Simulation summary

formula	symmetry	case	method	remark	highest optical phonon frequency at Γ [cm-1]	observed
Ti4GeSi	I422	-	PET-OMat-S (machine-learned potential)	without LO-TO splitting	397	-
LiCuSc2Se4	I-42m	-	HSE12	without LO-TO splitting	316	-
K3CdH5	I4/mcm	-	MACE-MPA-0 (machine-learned potential)	without LO-TO splitting	1469	-
AlPdSb	F-43m, no. 216	same cell size and shape as NiAlSb	optPBE-vdW	without LO-TO splitting	258	-
Ti2HfS6	P-31m, no. 162	same cell size and shape as HfNb2S6	HSE06+D3(BJ)	without LO-TO splitting	400	-
BiZnSrNa	F-43m, no. 216	-	SevenNet-0 (machine-learned potential)	without LO-TO splitting	116	-
HfAg2In	P2/m	-	PET-OMat-S (machine-learned potential)	without LO-TO splitting	170	-
CaRaBaSO6	F-43m, no. 216	-	DFT-PBEsol	doubtful: two programs disagree under PBEsol; without LO-TO splitting	704	-
PtIrMoW	Pmmm, no. 47	-	DFT-PBEsol	without LO-TO splitting	190	-
Mg4ZnS2Se3	Imm2	+1.5% biaxial strain in the (001) plane	DFT-PBEsol	without LO-TO splitting	359	-
Zn5Hf	Cmmm, no. 65	-	DFT-HSE06	without LO-TO splitting	194	-
BaZnOSe	P3m1	-	PET-MAD-S 1.6 (machine-learned potential)	without LO-TO splitting	533	-
GaCuCl4	I-4, no. 82	+2% (001) biaxial strain	DFT-r2SCAN	without LO-TO splitting	359	-
PdMo3Se8	R-3, no. 148	-	MACE-MPA-0 (machine-learned potential)	without LO-TO splitting	169	-
SrLi2GeS4	I-42m, no. 121	-	DFT-PBEsol	without LO-TO splitting	390	-
HgZn2CdSeTe3	Cm, no. 8	-	PET-OMAD-S+D3(BJ) (machine-learned potential)	without LO-TO splitting	204	-
half-Heusler PtTiGe	F-43m, no. 216	-3% (110) biaxial strain	DFT-PBEsol	without LO-TO splitting	274	-
AlIn2PSb2	I-4m2, no. 119	-	DFT (LDA)	without LO-TO splitting	335	-
Nb2Hf2CN3	P-3m1, no. 164	-	SevenNet-0 (machine-learned potential)	without LO-TO splitting	629	-
LaIn2NC2	P-3m1	-	DFT-PBEsol	without LO-TO splitting	456	-
Ga3InN3As	Cm, no. 8	-	DFT-r2SCAN	without LO-TO splitting	616	-
molybdenum mononitride	P63/mmc, no. 194	+2.4% (11-20) biaxial strain	SevenNet-0 (machine-learned potential)	without LO-TO splitting	471	-
HfCs2BrI5	I4mm, no. 107	-	DFT-r2SCAN	without LO-TO splitting	190	-
sylvanite AgAuTe4	-	-	DFT-PBEsol	without LO-TO splitting	169	highest zone-centre phonon 158 cm⁻¹ (300 K, polarized Raman)